{"formula": "mercury sulfide", "case": "thin film exposing the (110) face, thickness: approx. 12 Å", "xc": "HSE06@PBE", "ionization energy [eV]": 6.09}
{"formula": "(110) gallium antimonide surface", "case": "t_film = 10.8 Å", "xc": "DFT (PBEsol)", "ionization energy [eV]": 4.51, "measured": "ionisation energy = 4.91 eV ((110) face)"}
{"formula": "(11-20) ordered Cd0.5Zn0.5Se surface", "sg": "R3m, no. 160", "case": "t_film = 8.3 Å", "xc": "HSE06@PBE", "ionization energy [eV]": 6.32}
{"formula": "tungsten disulfide", "case": "2D sheet", "xc": "WC", "ionization energy [eV]": 5.72}